Simulation summary

According to DFT-PBEsol, the Pb(Ag) defect (site 1 of 2) in Ag₂InAlTe₄ (space group #82) (1 in 10) has a computed largest Eg near the Fermi energy of 0.799 eV and a computed gap between the highest occupied and lowest unoccupied levels of 0.000 eV. Experiment gives undoped SnS2 (hexagonal, P-3m1) a band gap of 2.3 eV. According to DFT-HSE06, the Pd(Sn) defect in SnS₂ (space group #141) (1 in 8) has a computed largest Eg near the Fermi energy of 1.811 eV and a computed gap between the highest occupied and lowest unoccupied levels of 1.811 eV. At the DFT-HSE06 level, the Bi(Te) defect (site 4 of 5) in CdHg₃ZnTe₅ (space group #160) (1 in 20) shows a computed largest Eg near the Fermi energy of 0.301 eV and a computed gap between the highest occupied and lowest unoccupied levels of 0.000 eV. According to DFT-HSE06, Ca substituting for In in wolframite InTaO4 (space group P2/c) (1 in 4) has a computed largest Eg near the Fermi energy of 4.836 eV, a computed gap between the highest occupied and lowest unoccupied levels of 0.301 eV, a total magnetization of the cell of 1 Bohr magnetons and a maximum local spin moment of 0.317 Bohr magnetons. At the vdW-DF-cx level, CdZn₆S₇ (space group #5) shows a computed largest Eg near the Fermi energy of 2.049 eV and a computed gap between the highest occupied and lowest unoccupied levels of 2.049 eV. According to LMBJ, Cu₂HgSiSe₄ (space group #31) has a computed largest Eg near the Fermi energy of 0.612 eV and a computed gap between the highest occupied and lowest unoccupied levels of 0.612 eV. As measured, YN (Fm-3m) has a band gap of 1.5 eV. According to DFT-HSE06, rocksalt YN (space group #225) has a computed largest Eg near the Fermi energy of 1.107 eV and a computed gap between the highest occupied and lowest unoccupied levels of 1.107 eV. According to r2SCAN+rVV10, a neutral Te vacancy in K2BeGeTe4 (space group I-4) (32-atom cell) has a computed largest Eg near the Fermi energy of 1.163 eV and a computed gap between the highest occupied and lowest unoccupied levels of 1.163 eV. At the HSE06+D3(BJ) level, the Hᵢ (q = 0) defect in HfSn₄S₃Se₇ (space group #156) (45-atom cell) shows a computed largest Eg near the Fermi energy of 0.469 eV and a computed gap between the highest occupied and lowest unoccupied levels of 0.000 eV. According to DD-PBE0, the S(Se) defect in KGaSe₂ (space group #15) (1 in 16) has a computed largest Eg near the Fermi energy of 4.072 eV and a computed gap between the highest occupied and lowest unoccupied levels of 4.072 eV. At the DFT-HSE06 level, a 2D sheet of YSI shows a computed largest Eg near the Fermi energy of 3.810 eV and a computed gap between the highest occupied and lowest unoccupied levels of 3.810 eV. At the GW (G0W0 from r2SCAN) level, the P(O) defect (site 3 of 4) in hexagonal YGaO₃ (space group #185) (1 in 18) shows a computed largest Eg near the Fermi energy of 2.020 eV and a computed gap between the highest occupied and lowest unoccupied levels of 2.020 eV. At the DD-RSH-CAM level, the V(Zn) (q = 0) defect (next to 2 Se and 2 Te) in Cd₄Zn₂Se₅Te (space group #8) (36-atom cell) (remark: doubtful: a hybrid seldom loses a moment, so this one has probably kept a false state from its start) shows a computed largest Eg near the Fermi energy of 1.393 eV, a total magnetization of the cell of 0.000 Bohr magnetons and a maximum local spin moment of 0.000 Bohr magnetons. At the DFT-HSE06 level, a vanadium atom occupying a tin lattice site in dolomite-type BaB₂SnO₆ (1 in 4) (remark: doubtful) shows a computed largest Eg near the Fermi energy of 3.109 eV. According to DFT-HSE06, Bi substituting for Ge in Zn2GeSiN4 (space group I-4) (1 in 4) has a computed largest Eg near the Fermi energy of 1.368 eV, a computed gap between the highest occupied and lowest unoccupied levels of 0.651 eV, a total magnetization of the cell of 1 Bohr magnetons and a maximum local spin moment of 0.168 Bohr magnetons. According to DFT-HSE06, the S(Te) defect (site 5 of 5) in ordered Mg₀.₂Cd₀.₈Te (space group #160) (1 in 20) has a computed largest Eg near the Fermi energy of 1.601 eV and a computed gap between the highest occupied and lowest unoccupied levels of 1.601 eV. When undoped RuAl2 (Fddd) is measured, the band gap is 0.3 eV (polycrystal, 95% dense, Arrhenius fit of resistivity above 500 K). According to DFT-HSE06, the P(Ru) defect in RuAl₂ (space group #70) (1 in 8) has a computed largest Eg near the Fermi energy of 0.293 eV and a computed gap between the highest occupied and lowest unoccupied levels of 0.000 eV. According to RS-DDH, Ba₂LaTaO₆ (space group #12) has a computed largest Eg near the Fermi energy of 5.726 eV and a computed gap between the highest occupied and lowest unoccupied levels of 5.726 eV. Experiment gives YVO4 (I41/amd) an optical gap of 4.0 eV (approximate absorption edge). According to B3PW91, YVO₄ (space group #15) has a computed largest Eg near the Fermi energy of 4.603 eV and a computed gap between the highest occupied and lowest unoccupied levels of 4.603 eV. At the DFT-r2SCAN level, Te substituting for P (next to 3 Al and 1 In) in InAl5P6 (space group C222) (1 in 12) shows a computed largest Eg near the Fermi energy of 1.713 eV and a computed gap between the highest occupied and lowest unoccupied levels of 0.000 eV. At the DFT-HSE06 level, the Gd(Bi) defect in Bi₂Si₃O₉ (space group #176) (1 in 4) shows a computed largest Eg near the Fermi energy of 5.297 eV, a computed gap between the highest occupied and lowest unoccupied levels of 5.297 eV, a total magnetization of the cell of 7 Bohr magnetons and a maximum local spin moment of 6.916 Bohr magnetons. At the M08-SO level, Al₄P₂AsSb (space group #38) shows a computed largest Eg near the Fermi energy of 2.836 eV and a computed gap between the highest occupied and lowest unoccupied levels of 2.836 eV. According to HISS, CdSnSiO5 (space group C2/c) has a computed largest Eg near the Fermi energy of 5.389 eV and a computed gap between the highest occupied and lowest unoccupied levels of 5.389 eV. At the DFT-HSE06 level, Rb₃OI (space group #194) shows a computed largest Eg near the Fermi energy of 2.059 eV and a computed gap between the highest occupied and lowest unoccupied levels of 2.059 eV.